Computed values

Zr2Nb2SnGe (Cmcm, #63)
functional: PBEsol+DMFT
largest lasting moment of a d shell in the paramagnet: 0.079 μB
largest instantaneous moment of a d shell: 1.718 μB
mass enhancement of the quasiparticles: 1.054

NaRbTe (P-62m, #189)
functional: MACE-MPA-0 (machine-learned potential)
lowest optical phonon at the zone centre (negative if imaginary): -82.09 cm⁻¹

Al5P4As (I-4, #82), under 2 GPa
functional: DFT (r2SCAN)
calculated smallest direct gap: 2.257 eV

TaZrCrMo3 (R3m)
functional: hybrid DFT (HSE06)
formation energy: 0.13 eV per atom

Rb2NaLi3H6 (C2, #5)
functional: DFT (PBEsol)
mean electronic relative permittivity: 3.409
long-wavelength refractive index (mean over directions): 1.846

MnFeZn4 (P4/mmm, #123), uniaxial strain ε = +0.8% along [100]
functional: DFT (PBEsol)
density of states within about 0.2 eV of the Fermi level: 0.489 states/eV per atom
spin polarisation near the Fermi level: -20.59 %
largest spin moment on one atom: 2.644 μB
energy relative to the unstrained cell: 0.366 meV/atom
uniaxial stress, positive in tension: 1.027 GPa

CaSnSe2 (P4/mmm, #123)
functional: optB88-vdW
remark: doubtful
energy of mixing from SnSe and CaSe in the Fm-3m structure: 3.388 meV/atom

CdPdAu6 (I4/mmm, #139), under 2 GPa
functional: hybrid DFT (HSE06)
remark: without LO-TO splitting
highest zone-center phonon frequency: 158 cm⁻¹

MgAuPd2 (P4/mmm)
functional: rVV10
calculated band gap: 0.00 eV

Ge3S4Se2 (P3m1, #156)
functional: rev-vdW-DF2
volume: 21.1 Å³ per atom

YAP (YAlO3)
functional: rev-vdW-DF2
calculated band gap: 5.65 eV

InAl4Sb4P (Cm)
functional: DFT (PBEsol)
volume: 28.0 Å³ per atom

NbInSn (Cmcm, #63)
functional: DFT (r2SCAN)
volume: 20.8 Å³ per atom

Cs2Ag2HfSe4 (C222)
functional: DFT (r2SCAN)
formation energy: -1.17 eV per atom

CaPbWO6 (P312, #149)
functional: hybrid DFT (HSE06)
calculated band gap: 2.94 eV

ZrTaW2Ge2 (P4mm)
functional: DFT (PBEsol)
remark: without LO-TO splitting
highest zone-center phonon frequency: 266 cm⁻¹

GaSbTeO6 (P312, #149)
functional: DFT-LDA
remark: doubtful: it relaxed to a cell whose proportions differ from the given one's by over 8%
elastic Debye temperature: 310.5 K

BaCaBiF (P4/nmm)
functional: DFT (PBEsol)
bulk modulus: 33 GPa

SrCaAlTaO6 (F-43m, #216)
functional: DFT (PBEsol)
remark: doubtful
hole mass (harmonic mean over directions): 1.125 m_e

NbNi4 (I4/m, #87)
functional: DFT (r2SCAN)
density: 9.260 g/cm³
mean distance to the nearest neighbour: 2.497 Å
lattice constant a: 5.751 Å
lattice constant c: 3.554 Å
mean distance from the Nb site to its 12 nearest neighbours: 2.568 Å

PbGe2Br6 (C2/m)
functional: r2SCAN+rVV10
remark: doubtful
hole mass (harmonic mean over directions): 1.072 m_e

CaMgRh2N2 (P4/mmm, #123)
functional: DFT (r2SCAN)
remark: doubtful: the cell and its end members may not have kept one structure
energy of mixing from CaRhN and MgRhN in the P4/mmm structure: 90.76 meV/atom

PdNi3Si4 (Amm2, #38), biaxial ε_∥ = +1%, (100) plane
functional: DFT (r2SCAN)
resistivity at 300 K: 13.6 μΩ cm

Mg4HfAg (P4/mmm, #123)
functional: hybrid DFT (HSE06)
calculated band gap: 0.00 eV

K4Ga3BC4 (Imm2, #44)
functional: hybrid DFT (HSE06)
volume: 16.5 Å³ per atom

β-Al2TiO5, uniaxial strain ε = -1% along [001]
functional: vdW-DF3-opt2
energy relative to the unstrained cell: 0.787 meV/atom
uniaxial stress, positive in tension: -2.394 GPa

TiPd2 (Fmmm)
functional: DFT (r2SCAN)
density of states within about 0.4 eV of the Fermi level: 0.588 states/eV per atom
highest zone-centre vibration of the computed cell: 255.7 cm⁻¹

B4PAs2Sb (Pmm2, #25), biaxial ε_∥ = +1%, (100) plane
functional: DFT (PBEsol)
remark: without LO-TO splitting
highest zone-center phonon frequency: 711 cm⁻¹

Ca2Au2AsBi (P3m1, #156)
functional: PET-MAD-S 1.6 (machine-learned potential)
elastic constant C44: 24.11 GPa
Poisson's ratio (Hill average): 0.299
longitudinal speed of sound in a polycrystal: 3.103 km/s
transverse speed of sound in a polycrystal: 1.662 km/s
elastic Debye temperature: 190.2 K

SnO2 (Pbca, #61), biaxial ε_∥ = +1%, (001) plane
functional: CAM-B3LYP
volume: 11.4 Å³ per atom
measured: unstrained SnO2 (P42/mnm): volume = 11.92 Å³/atom (diffraction)

In2Ga3PAs4 (R3m, #160)
functional: HSEsol
volume: 23.9 Å³ per atom

CV2 (P-3m1, #164), uniaxial strain ε = +1.2% along [11-20]
functional: HISS
calculated band gap: 0.00 eV
measured: unstrained VC0.5 (alloy, orthorhombic, Pbcn): band gap = 0 eV (a metal, no gap)